C14H12Br4 (#2) (under 1.5 GPa pressure) was studied in r2SCAN+D3(BJ)-ATM, where its volume equals 11.2 Å³ per atom. Experimentally, C14H12Br4 (P-1) at ambient pressure has a volume of 12.28 Å³/atom (100 K, diffraction).

scandium antimonide (#198) was studied in TM, where its volume equals 22.9 Å³ per atom. In experiments on ScSb (Fm-3m), the volume is 25.14 Å³/atom (diffraction).

Within DFT-PBEsol, CoFe10Pd (#12) (+2% [010] uniaxial strain) is found to have a volume of 11.5 Å³ per atom.

Within DFT (r2SCAN), NbRu5Si4 (#123) is found to have a volume of 13.0 Å³ per atom.

Within hybrid DFT (HSE06), Sc4Se3Ti (#65) (remark: not the ground state) is found to have a volume of 21.2 Å³ per atom.

GeIr (#194) was studied in HSEsol, where its volume equals 15.7 Å³ per atom. In experiments on GeIr (Pnma), the volume is 15.37 Å³/atom (diffraction).

Co4Nb5W (#123) (-0.75% [001] uniaxial strain) was studied in hybrid DFT (HSE06), where its volume equals 14.4 Å³ per atom.

H2KO6RbS2 (#1) (-3% [001] uniaxial strain) was studied in PET-OMAD-S (machine-learned potential), where its volume equals 14.2 Å³ per atom.

GaIr (#194) was studied in optB88-vdW, where its volume equals 16.6 Å³ per atom. In experiments on GaIr (Pm-3m), the volume is 13.55 Å³/atom (diffraction).

LiNaRaSe4Sn (#82) was studied in hybrid DFT (HSE06), where its volume equals 29.4 Å³ per atom.

HfNV2 (#129) was studied in PET-OMat-S (machine-learned potential), where its volume equals 12.9 Å³ per atom.

Cs2RbNbOF5 (I4mm) (+2% biaxial strain in the (100) plane) was studied in DFT (LDA), where its volume equals 19.4 Å³ per atom.

C6Nb2Si3W (#156) was studied in PET-OMat-S (machine-learned potential), where its volume equals 12.2 Å³ per atom.

InLa4SbSe2 (#10) was studied in DFT (r2SCAN), where its volume equals 32.1 Å³ per atom.

Within hybrid DFT (HSE06), Ag2Al8Ni3Rh3 (#123) is found to have a volume of 13.4 Å³ per atom.

Within DFT (r2SCAN), TiTa2Mo5 (I4/mmm) is found to have a volume of 16.2 Å³ per atom.

Ag3AuCd2O8 (P-1) (-2.4% biaxial strain in the (010) plane) was studied in DFT (r2SCAN), where its volume equals 12.2 Å³ per atom.

Within hybrid DFT (HSE06), alpha-B (R-3m) (-0.8% uniaxial strain along [11-20]) is found to have a volume of 7.1 Å³ per atom. As measured, unstrained B (R-3m) has a volume of 7.32 Å³/atom (diffraction).

Within MACE-MPA-0 (machine-learned potential), Cu4P3S4 (#2) ((001)-plane biaxial strain: -1.6%) is found to have a volume of 18.7 Å³ per atom.

Within DFT-PBEsol, C6HfZr5 (#12) ((100)-plane biaxial strain: +1.5%) is found to have a volume of 12.9 Å³ per atom.

Within DFT-PBEsol, AgScSe2 (#156) is found to have a volume of 22.9 Å³ per atom.

AuFePd3 (#63) was studied in MACE-MPA-0 (machine-learned potential), where its volume equals 15.4 Å³ per atom.

Within DFT (r2SCAN), ordered LuSe0.8S0.2 (#139) ((001)-plane biaxial strain: -2%) is found to have a volume of 21.1 Å³ per atom.

IrLaPd (#74) ((001)-plane biaxial strain: +4.5%) was studied in CHGNet 0.3.0 (machine-learned potential), where its volume equals 20.3 Å³ per atom.

Within HSE06+D3(BJ), C3S8 (P-1) (at 3 GPa) is found to have a volume of 17.3 Å³ per atom. Experimentally, C3S8 (P-1) at ambient pressure has a volume of 20.98 Å³/atom (diffraction).

Mg4Nb2O9 (P-3c1) was studied in hybrid DFT (HSE06), where its volume equals 10.7 Å³ per atom. Experiment gives it a volume of 10.79 Å³/atom (diffraction).

Within rVV10, carbon disulfide (#136) is found to have a volume of 25.8 Å³ per atom.

F4LaLi (#123) was studied in DFT-PBEsol, where its volume equals 13.9 Å³ per atom.

Within DFT (r2SCAN), Ni2GeSi (P4/nmm) (+1.5% biaxial strain in the (001) plane) is found to have a volume of 12.4 Å³ per atom.

Al2Au2C3 (#160) (under 3 GPa pressure) was studied in DFT (r2SCAN), where its volume equals 13.1 Å³ per atom.

Rh2TaV5 (#115) was studied in DFT (r2SCAN), where its volume equals 14.1 Å³ per atom.

HfMnO9Pb3Ti (#156) was studied in DFT-PBEsol, where its volume equals 12.3 Å³ per atom.